DFT results

SnSiGe2 in P3m1, Sb substituting for Sn, 25% Sb by PBE => cell parameter a 4.172 Å, c-axis lattice parameter 6.881 Å, mean dopant-site bond length (CN = 4) 2.665 Å, relative change in volume per atom 0.485 %
orthorhombic MgSiN₂ (100) surface in Pna2₁, #33, 10.6 Å thick film by PBE+D3 => ionization energy 4.57 eV
HfSnSe₃S, 2D sheet by PBEsol (remark: doubtful: it includes the strain energy of another functional's geometry) => heat of formation -0.81 eV atom⁻¹
MoVS2Se2 in P3m1, neutral Se vacancy (next to 3 Mo), 24-atom cell, from the pure elements by PET-OMat-S (machine-learned potential) (remark: doubtful: it includes the strain energy of another functional's geometry) => formation energy 2.45 eV
matlockite-type BaFI in P4/nmm by PBE => heat of formation -3.14 eV atom⁻¹
triclinic In₂Ga₄Al₆As₃P₉ in P1, #1 by PBEsol => calculated density 3.741 g/cm^3, average nearest-neighbor distance 2.385 Å, cell parameter a 7.885 Å, b 7.886 Å, c-axis lattice parameter 10.44 Å, mean As–neighbor distance (4 nearest neighbors) 2.457 Å
omega-phase Ti (10-10) surface, 18.5 Å thick film by PBEsol (remark: doubtful: it includes the strain energy of another functional's geometry) => surface energy γ 2.56 J m-2 [expt.: Ti (phase not stated): mean surface energy = 1.69 J/m² (at melting point)]
rhombohedral In₂S₃ (0001) surface in R-3c, #167, 6.0 Å thick film by PBE => calculated VBM–CBM gap 1.27 eV [expt.: bulk In2S3 (I41/amd): band gap = 2.1 eV]
Heusler Co2FeGe in Fm-3m, (110) surface, 4.0 Å film by PBEsol => average nearest-neighbor distance 2.354 Å, geometric slab thickness excluding atomic radii 2.251 Å, shortest nearest-neighbor distance 2.329 Å
AuNiSn, (001)-oriented slab, thickness ~12 Å, Pb replacing the outermost Sn atoms by LDA (remark: doubtful) => DOS within ~0.2 eV of E_F 0.645 states/eV per atom
monoclinic CaMgC₂N₄ (010) surface in C2/m, #12, 8.6 Å thick film by PBEsol => ionization energy 4.67 eV
monoclinic ordered Zr₀.₂₅Ti₀.₇₅O₂ in Pm, #6 by LDA+SOC => calculated largest E_g near the Fermi energy 3.006 eV, calculated energy gap between occupied and unoccupied states 3.006 eV
PbSnSTe in R3m, (11-20) surface, 6.6 Å film by PBE => conduction band minimum below the vacuum level 3.99 eV
cubic CsKSnCl₆ (110) surface in F-43m, #216, 7.4 Å thick film by WC (remark: doubtful: it includes the strain energy of another functional's geometry) => surface energy γ 0.07 J m-2
orthorhombic LiTi₂O₄ in Imm2, #44, H_O center (site 3 of 4), on 1 of 20 sublattice sites by PBEsol => DOS within ~0.4 eV of E_F 0.259 states/eV per atom
trigonal HfTaNb₂N₄ in P3m1, #156, C_N center (next to 3 Hf and 3 Nb), on 1 of 16 sublattice sites by PBE => DOS within ~0.4 eV of E_F 0.237 states/eV per atom
Pd in Fm-3m, (001) surface, 13.8 Å film by PBE => surface energy γ 1.57 J m-2 [expt.: Pd (fcc, Fm-3m): mean surface energy = 2.1 J/m²]
trigonal ordered Ga₀.₅Al₀.₅Sb₀.₇₅As₀.₂₅ in P3m1, #156 by PBEsol (remark: doubtful: the cell and its end members may not have kept one structure) => mixing enthalpy with respect to P3m1 GaAlSb₂ and P3m1 GaAlAs₂ 16.58 meV/atom
NaTl-type LiCd (111) surface, 15.3 Å thick film by PBEsol => average nearest-neighbor distance 2.820 Å, geometric slab thickness excluding atomic radii 14.07 Å, shortest nearest-neighbor distance 2.764 Å
L12 Ni₃Pd (111) surface in Pm-3m, #221, 4.2 Å thick film by r2SCAN => DOS within ~0.2 eV of E_F 1.172 states/eV per atom, spin polarisation in the vicinity of the Fermi level -71.18 %, maximum site-projected spin moment 0.836 μ_B
rhombohedral ZnGePAs in R3m, #160, Al_Zn center, x_Al = 14.3% by PBE => DOS within ~0.4 eV of E_F 0.237 states/eV per atom
trigonal ordered Cd₀.₅Hg₀.₅Se₀.₅Te₀.₅ (11-20) surface in P3m1, #156, 9.1 Å thick film by PBE0+D4 => ionization energy 6.28 eV
SiGeC2O8 in P1 by PBE (remark: doubtful) => mean Si–neighbor distance (4 nearest neighbors) 1.657 Å, mean Ge–neighbor distance (4 nearest neighbors) 1.791 Å
tetragonal MgCrO₄ (110) surface in I4₁/amd, #141, 9.4 Å thick film by AM05 (remark: doubtful: it includes the strain energy of another functional's geometry) => surface energy γ 0.61 J m-2
rhombohedral ScGa₂AlO₆ in R3, #146, V_Sc⁰ center, 40-site supercell, all Δμ = 0 relative to the elemental phases by PBEsol => formation energy 12.99 eV
tetragonal Li₂MgBi in P4/mmm, #123 by WC => DOS within ~0.4 eV of E_F 0.248 states/eV per atom
tetragonal ordered PbS₀.₅Se₀.₅ (110) surface in P4/mmm, #123, 9.0 Å thick film by PBEsol => average nearest-neighbor distance 2.909 Å, geometric slab thickness excluding atomic radii 5.994 Å, shortest nearest-neighbor distance 2.823 Å
rhombohedral BeZnS₂ (11-20) surface in R3m, #160, 7.2 Å thick film by PBEsol => calculated minimum direct energy gap 3.319 eV
WMoC in Pnc2 by r2SCAN => DOS within ~0.4 eV of E_F 0.504 states/eV per atom
1T-SnSSe, 2D sheet, 3-layer slab by PBE+D3(BJ) => calculated VBM–CBM gap 0.64 eV [expt.: SnSSe (alloy, P-3m1): band gap = 1.59 eV (nanostructure, diffuse reflectance)]
rhombohedral InAlS₃ (11-20) surface in R3c, #161, 6.3 Å thick film by PBE0@PBE => calculated minimum direct energy gap 2.948 eV
tetragonal RuCo₂NiSi₈ in P4/mmm, #123, Al_Co center, on 1 of 4 sublattice sites by PBEsol => cell parameter a 5.484 Å, c-axis lattice parameter 5.467 Å, mean dopant-site bond length (CN = 8) 2.551 Å, relative change in volume per atom 3.976 %